First-principles data

Q: What does SevenNet-0 (machine-learned potential) give for Fe2Pt3PdNi2 (Pmm2)?
A: The cell volume per atom is 13.6 Å3/atom.

Q: What does Tersoff (force field) give for CSi3 (P-4m2) (at 6 GPa)?
A: The cell volume per atom is 13.8 Å3/atom.

Q: What does GFN1-xTB (tight binding) give for α-Ga2O3 (+1.6% biaxial strain in the (0001) plane)?
A: The cell volume per atom is 10.6 Å3/atom.
When unstrained Ga2O3 (C2/m) is measured, the volume is 10.44 Å³/atom (273 K, diffraction).

Task: estimate the EAM (force field) result for FePt4Co3 (P-4m2) (+1.5% biaxial strain in the (001) plane).
Answer: cell volume per atom 12.9 Å3/atom

Q: What does DFT (LDA) give for zinc-blende SiGe (F-43m) (+0.5% biaxial strain in the (001) plane)?
A: The cell volume per atom is 20.9 Å3/atom.

Task: estimate the DFT-PBEsol result for full-Heusler TaFe2Al.
Answer: cell volume per atom 12.5 Å3/atom

Task: estimate the MACE-MPA-0 (machine-learned potential) result for CSi2 (P-3m1) (+0.75% uniaxial strain along [11-20]).
Answer: cell volume per atom 12.7 Å3/atom

Q: What does PET-OMAD-S (machine-learned potential) give for Zr2HfTaGe4 (Pmmm)?
A: The cell volume per atom is 18.0 Å3/atom.